{"formula": "KBaB5O9", "sg": "P2_1/c", "xc": "DFT-HSE06", "average volume per atom [Å³/atom]": 12.7, "experiment": "volume 12.29 Å³/atom (296 K, diffraction)"}